At the MACE-MPA-0 (machine-learned potential) level, Pb2SnNbO6 (P4/mmm) shows a shear modulus (Hill average) of 56.50 GPa, a Young's modulus (Hill average) of 148.5 GPa, an elastic constant C11 of 205.8 GPa, an elastic constant C12 of 110.6 GPa, an elastic constant C13 of 81.36 GPa and an elastic constant C33 of 237.7 GPa.

At the DFT-PBE level, Ag1 La1 O6 Ti2 (P4/mmm) shows a shear modulus (Hill average) of 79.73 GPa, a Young's modulus (Hill average) of 208.9 GPa, an elastic constant C11 of 311.8 GPa, an elastic constant C12 of 97.38 GPa and an elastic constant C13 of 134.2 GPa.

At the SevenNet-l3i5 (machine-learned potential) level, C1 Ga2 O1 (P-6m2) shows a shear modulus (Hill average) of 60.89 GPa, a Young's modulus (Hill average) of 162.8 GPa, an elastic constant C11 of 245.1 GPa, an elastic constant C12 of 151.0 GPa, an elastic constant C13 of 119.8 GPa and an elastic constant C33 of 226.9 GPa.

At the PET-OMat-S (machine-learned potential) level, CdAl4As4S (R3m) shows a shear modulus (Hill average) of 34.61 GPa, a Young's modulus (Hill average) of 87.86 GPa, an elastic constant C11 of 115.5 GPa, an elastic constant C12 of 39.56 GPa, an elastic constant C13 of 33.33 GPa and an elastic constant C33 of 128.2 GPa.

At the PET-OMat-S (machine-learned potential) level, Cu3Au-type PtNi3 (with the lattice vectors of PtCu3) shows a shear modulus (Hill average) of 68.48 GPa, a Young's modulus (Hill average) of 177.9 GPa, an elastic constant C11 of 213.5 GPa, an elastic constant C12 of 114.8 GPa, an elastic constant C44 of 85.28 GPa and a Poisson's ratio (Hill average) of 0.299.

At the SevenNet-0 (machine-learned potential) level, AuGaSSe (I212121) (remark: doubtful: it relaxed to a cell whose proportions differ from the given one's by over 8%) shows a shear modulus (Hill average) of 14.21 GPa, a Young's modulus (Hill average) of 39.10 GPa, a Poisson's ratio (Hill average) of 0.376, a longitudinal speed of sound in a polycrystal of 3.256 km/s, a transverse speed of sound in a polycrystal of 1.450 km/s and an elastic Debye temperature of 170.8 K.

According to DFT (LDA), Bi1 In1 Li2 (Fm-3m) (at 2 gigapascals) has a shear modulus (Hill average) of 20.62 GPa, a Young's modulus (Hill average) of 53.62 GPa, an elastic constant C11 of 73.71 GPa, an elastic constant C12 of 30.24 GPa, an elastic constant C44 of 19.91 GPa and a Poisson's ratio (Hill average) of 0.300.

According to PET-OMat-S (machine-learned potential), Ca1 Co1 Fe1 Sb2 (I-4m2) (remark: not the ground state) has a shear modulus (Hill average) of 28.19 GPa, a Young's modulus (Hill average) of 74.77 GPa, an elastic constant C11 of 112.9 GPa, an elastic constant C12 of 35.03 GPa, an elastic constant C13 of 61.89 GPa and an elastic constant C33 of 106.2 GPa.

According to PET-OMat-S (machine-learned potential), Fe1 Mn1 Pd2 (I-4m2) (remark: not the ground state) has a shear modulus (Hill average) of 44.80 GPa, a Young's modulus (Hill average) of 119.6 GPa, an elastic constant C11 of 169.9 GPa, an elastic constant C12 of 145.0 GPa, an elastic constant C13 of 86.99 GPa and an elastic constant C33 of 138.5 GPa.

At the MACE-MPA-0 (machine-learned potential) level, Ge2 Pb1 Sn1 (Pmm2) shows a shear modulus (Hill average) of 9.07 GPa, a Young's modulus (Hill average) of 25.19 GPa, a Poisson's ratio (Hill average) of 0.388, a longitudinal speed of sound in a polycrystal of 2.782 km/s, a transverse speed of sound in a polycrystal of 1.190 km/s and an elastic Debye temperature of 128.1 K.

According to PET-OMat-S (machine-learned potential), C1 N4 V4 W1 (P3m1) has a shear modulus (Hill average) of 219.4 GPa, a Young's modulus (Hill average) of 540.3 GPa, an elastic constant C11 of 627.6 GPa, an elastic constant C12 of 169.2 GPa, an elastic constant C13 of 163.0 GPa and an elastic constant C33 of 783.6 GPa.

At the PET-OMAD-S (machine-learned potential) level, MgLa6Si (P4/mmm) shows a shear modulus (Hill average) of 13.42 GPa, a Young's modulus (Hill average) of 36.02 GPa, an elastic constant C11 of 52.66 GPa, an elastic constant C12 of 35.40 GPa, an elastic constant C13 of 28.50 GPa and an elastic constant C33 of 51.91 GPa.

According to SevenNet-l3i5 (machine-learned potential), Ta7CrN8 (P-3m1) has a shear modulus (Hill average) of 139.4 GPa, a Young's modulus (Hill average) of 362.6 GPa, a Poisson's ratio (Hill average) of 0.300, a longitudinal speed of sound in a polycrystal of 5.945 km/s, a transverse speed of sound in a polycrystal of 3.176 km/s and an elastic Debye temperature of 478.7 K.

As measured, AgGaSe2 (I-42d) has a C11 of 80.1 GPa (inelastic neutron scattering), a C12 of 51.6 GPa (inelastic neutron scattering), a C13 of 52.6 GPa (inelastic neutron scattering) and a C33 of 70.7 GPa (inelastic neutron scattering). According to PET-MAD-S 1.6 (machine-learned potential), chalcopyrite AgGaSe2 (I-42d) has a shear modulus (Hill average) of 17.23 GPa, a Young's modulus (Hill average) of 46.64 GPa, an elastic constant C11 of 72.11 GPa, an elastic constant C12 of 47.72 GPa, an elastic constant C13 of 45.33 GPa and an elastic constant C33 of 60.48 GPa.

According to MACE-MPA-0 (machine-learned potential), La1 O4 Ta1 (P2/c) has a shear modulus (Hill average) of 57.65 GPa, a Young's modulus (Hill average) of 151.3 GPa, a Poisson's ratio (Hill average) of 0.312, a longitudinal speed of sound in a polycrystal of 5.287 km/s, a transverse speed of sound in a polycrystal of 2.764 km/s and an elastic Debye temperature of 381.2 K.

According to PET-OMAD-S+D3(BJ) (machine-learned potential), Cd4 S1 Se2 Te1 (Pmm2) has a shear modulus (Hill average) of 13.65 GPa and a Young's modulus (Hill average) of 37.83 GPa.

At the MACE-MPA-0 (machine-learned potential) level, C4 Ge1 Si5 (I-4m2) shows a shear modulus (Hill average) of 87.18 GPa, a Young's modulus (Hill average) of 223.4 GPa, an elastic constant C11 of 330.5 GPa, an elastic constant C12 of 45.55 GPa, an elastic constant C13 of 127.6 GPa and an elastic constant C33 of 271.4 GPa.

At the MACE-MPA-0 (machine-learned potential) level, Ni3 Pb2 Zn3 (Pmm2) shows a shear modulus (Hill average) of 9.75 GPa and a Young's modulus (Hill average) of 27.69 GPa.

According to PET-MAD-S 1.6 (machine-learned potential), Pb2 Se5 Sn8 Te5 (Cm) has a shear modulus (Hill average) of 18.52 GPa, a Young's modulus (Hill average) of 46.53 GPa, a Poisson's ratio (Hill average) of 0.256, a longitudinal speed of sound in a polycrystal of 2.958 km/s, a transverse speed of sound in a polycrystal of 1.694 km/s and an elastic Debye temperature of 178.7 K.

According to PET-OMAD-S (machine-learned potential), Hf2Sn2S7Te (Cm) has a shear modulus (Hill average) of 22.08 GPa, a Young's modulus (Hill average) of 55.57 GPa, a Poisson's ratio (Hill average) of 0.259, a longitudinal speed of sound in a polycrystal of 3.507 km/s, a transverse speed of sound in a polycrystal of 2.001 km/s and an elastic Debye temperature of 230.3 K.

According to Stillinger-Weber (force field), Cd2HgZnSe4 (Cm) has a shear modulus (Hill average) of 27.46 GPa, a Young's modulus (Hill average) of 70.85 GPa, a Poisson's ratio (Hill average) of 0.290, a longitudinal speed of sound in a polycrystal of 3.833 km/s, a transverse speed of sound in a polycrystal of 2.084 km/s and an elastic Debye temperature of 232.2 K.

According to MACE-MPA-0 (machine-learned potential), Co3 Ge1 Pd1 Si1 (Pmma) has a shear modulus (Hill average) of 65.93 GPa, a Young's modulus (Hill average) of 177.2 GPa, a Poisson's ratio (Hill average) of 0.344, a longitudinal speed of sound in a polycrystal of 5.663 km/s, a transverse speed of sound in a polycrystal of 2.764 km/s and an elastic Debye temperature of 400.3 K.

At the MACE-MPA-0 (machine-learned potential) level, MoSnS4 (P-4m2) (remark: doubtful) shows a shear modulus (Hill average) of 22.71 GPa, a Young's modulus (Hill average) of 62.07 GPa, a Poisson's ratio (Hill average) of 0.367, a longitudinal speed of sound in a polycrystal of 4.719 km/s, a transverse speed of sound in a polycrystal of 2.165 km/s and an elastic Debye temperature of 269.4 K.

Experiment gives Sn3N4 (γ, spinel, Fd-3m) a shear modulus of 64 GPa (nanoindentation). According to DFT (LDA), β-Sn3N4 has a shear modulus (Hill average) of 43.89 GPa, a Young's modulus (Hill average) of 118.3 GPa, an elastic constant C11 of 178.6 GPa, an elastic constant C12 of 119.9 GPa and an elastic constant C13 of 71.43 GPa.

At the SevenNet-0 (machine-learned potential) level, TaTiSiGe (Pm) shows a shear modulus (Hill average) of 46.35 GPa and a Young's modulus (Hill average) of 125.8 GPa.

In experiments on VN (Fm-3m), the shear modulus is 142 GPa (NaCl type) and the Young's modulus is 357 GPa (NaCl type). In experiments on VN (Fm-3m), the C44 is 133 GPa (film, line-focus acoustic microscopy) and the Poisson's ratio is 0.256 (film, VRH average of measured elastic constants). In experiments on VN (cubic, Fm-3m), the C11 is 530 GPa (epitaxial single-crystal film on MgO(001), 1.2 um thick, SAW velocity directional variation) and the C12 is 142 GPa (epitaxial single-crystal film on MgO(001), 2.6 um thick, SAW velocity directional variation). At the PET-OMAD-S (machine-learned potential) level, rock-salt VN (Fm-3m) shows a shear modulus (Hill average) of 153.4 GPa, a Young's modulus (Hill average) of 397.1 GPa, an elastic constant C11 of 627.3 GPa, an elastic constant C12 of 168.5 GPa, an elastic constant C44 of 116.6 GPa and a Poisson's ratio (Hill average) of 0.294.

According to PET-OMat-S (machine-learned potential), Cu2 Ni1 Pt1 (C2/m) has a shear modulus (Hill average) of 67.97 GPa, a Young's modulus (Hill average) of 181.4 GPa, a Poisson's ratio (Hill average) of 0.334, a longitudinal speed of sound in a polycrystal of 4.661 km/s, a transverse speed of sound in a polycrystal of 2.325 km/s and an elastic Debye temperature of 334.0 K.

At the SevenNet-l3i5 (machine-learned potential) level, Hg2 S1 Se1 (P4/nmm) shows a shear modulus (Hill average) of 14.50 GPa, a Young's modulus (Hill average) of 39.77 GPa, an elastic constant C11 of 78.26 GPa, an elastic constant C12 of 39.11 GPa, an elastic constant C13 of 43.30 GPa and an elastic constant C33 of 59.70 GPa.

At the SevenNet-l3i5 (machine-learned potential) level, W2CoNiSi2 (R-3m) shows a shear modulus (Hill average) of 30.81 GPa, a Young's modulus (Hill average) of 87.00 GPa, an elastic constant C11 of 197.4 GPa, an elastic constant C12 of 167.6 GPa, an elastic constant C13 of 119.5 GPa and an elastic constant C33 of 272.4 GPa.

According to PET-OMat-S (machine-learned potential), Hf1 Si4 V2 Zr1 (Pm) has a shear modulus (Hill average) of 95.02 GPa and a Young's modulus (Hill average) of 236.8 GPa.

At the EAM (force field) level, Co3 Fe2 Pt3 (R3m) shows a shear modulus (Hill average) of 56.97 GPa, a Young's modulus (Hill average) of 155.2 GPa, an elastic constant C11 of 287.9 GPa, an elastic constant C12 of 153.0 GPa, an elastic constant C13 of 128.0 GPa and an elastic constant C33 of 289.0 GPa.

At the SevenNet-l3i5+D3(BJ) (machine-learned potential) level, In4Se3S (P3m1) shows a shear modulus (Hill average) of 12.20 GPa, a Young's modulus (Hill average) of 32.27 GPa, an elastic constant C11 of 63.85 GPa, an elastic constant C12 of 32.52 GPa, an elastic constant C13 of 13.59 GPa and an elastic constant C33 of 40.89 GPa.